Computed values

crystal, space group, system, theory, remark, result, measured
CuBrCl, P2₁/m, -, HSE06+D3(BJ), doubtful; without LO-TO splitting, highest Γ-point phonon frequency 305 cm⁻¹, -
scandium nickel germanide (Sc₂Ni₂Ge), Immm, -, PBEsol, -, E_form -0.70 eV atom⁻¹, -
copper metavanadate, P1̄, -, MACE-MPA-0 (machine-learned potential), -, V/N 13.5 Å³ per atom, -
potassium zinc lead oxide (K₂ZnPbO₄), P2/m, -, SevenNet-l3i5 (machine-learned potential), -, arithmetic mean of the Voigt and Reuss shear moduli 26.09 GPa; E_VRH 69.76 GPa; ν (Hill average) 0.337; longitudinal wave speed cL in a polycrystal 4.293 km/s; polycrystalline transverse sound velocity 2.129 km/s; Debye temperature from elastic constants 288.7 K, -
HfTi2VN4, P3m1, -, revTPSS, -, E_form -1.51 eV atom⁻¹, -
magnesium metastannate, R32, -, HSE06, -, theoretical VBM–CBM gap 4.12 eV, "MgSnO3 (phase not stated): optical gap 3.38 eV (film, direct allowed, spray-deposited from 1:1 Mg:Sn solution, annealed at 500 C, Tauc plot)"
intermetallic YTa₂Ru₃, P4/mmm, -, PBEsol, -, V/N 16.8 Å³ per atom, -
intermetallic Pd₃Cu₂, R3̄m, 8 GPa, r2SCAN, -, theoretical VBM–CBM gap 0.00 eV, -
BaCaMg2, P4/mmm, on the lattice of BaSrMg2, MACE-MPA-0 (machine-learned potential), without LO-TO splitting, highest Γ-point phonon frequency 153 cm⁻¹, -
ZnCu₂I₃Cl, Cm, -, r2SCAN, -, V/N 29.0 Å³ per atom, -
zinc telluride, P6₄22, +2.25% [0001] uniaxial strain, HSE06, without LO-TO splitting, highest Γ-point phonon frequency 184 cm⁻¹, unstrained ZnTe (F-43m): highest zone-centre phonon 176.8 cm⁻¹ (inelastic neutron scattering at room temperature)
Al4NAs3, Pmm2, on the lattice of Ga4NAs3, r2SCAN, -, lowest Γ-point phonon frequency excluding acoustic modes (imaginary reported as negative) 93.52 cm⁻¹, -
As₄O₂Se₃S, P1, -, r²SCAN+D4, doubtful: it includes the strain energy of another functional's geometry, E_form -0.49 eV atom⁻¹, -
ordered Cs₀.₅Rb₀.₅AuO₂, Amm2, 3 GPa, HSE06, -, lattice parameter along the a axis 5.986 Å; cell parameter along the b axis 4.358 Å; c lattice constant 12.69 Å; mass density 6.785 g/cm3; avg. NN distance rNN 2.201 Å; d_min(Cs–first shell) 2.845 Å, -
vanadium digermanide, I4/mmm, -, WC, -, density of states N(E) averaged over approximately EF ± 0.2 eV 0.436 states/eV per atom; Fermi velocity averaged over the Fermi surface 4.799 10⁵ m/s, -
Ar, P63/mmc, at 3 GPa, rVV10, -, V/N 26.7 Å³ per atom, -
ZrCu2Ni2Ga, Imm2, -1% biaxial strain in the (001) plane, r2SCAN, -, density of states N(E) averaged over approximately EF ± 0.2 eV 0.690 states/eV per atom; energy relative to the unstrained structure 1.640 meV atom⁻¹; mean biaxial stress (tension positive) -2.011 GPa, -
ordered In₀.₂₅Al₀.₇₅P, I4/mmm, -, HSE06, -, theoretical VBM–CBM gap 0.00 eV, -
HfZrN, P3m1, -, r2SCAN, -, lowest Γ-point phonon frequency excluding acoustic modes (imaginary reported as negative) 133.7 cm⁻¹; phonon-induced electrical resistivity parallel to the basal plane at room temperature 59.12 μΩ·cm; c-axis ρe-ph at room temperature 54.76 μΩ·cm; EPC constant λ 0.790; electronic mean free path at room temperature 2.364 nm, -
hexagonal tungsten disilicide, -, under biaxial strain of +1% in the (101̄0) plane, PET-MAD-S 1.6+D3(BJ) (machine-learned potential), without LO-TO splitting, highest Γ-point phonon frequency 428 cm⁻¹, "WSi2 (I4/mmm): highest zone-centre phonon 450 cm⁻¹ (film, Raman scattering)"
intermetallic TaRhCu₄, F4̄3m, -, r2SCAN, -, EPC constant λ 0.117; electronic mean free path at room temperature 17.79 nm, -
magnesium molybdenum selenide (MgMoSe₄), P2/c, -, TM, -, V/N 23.0 Å³ per atom, -
RbKAgTiOF5, Imm2, -, optB86b-vdW, -, theoretical lowest direct bandgap 2.667 eV, -
ordered Rb₀.₅K₀.₅HCl₂, I422, -, RPA@r²SCAN, -, E_form -1.39 eV atom⁻¹, -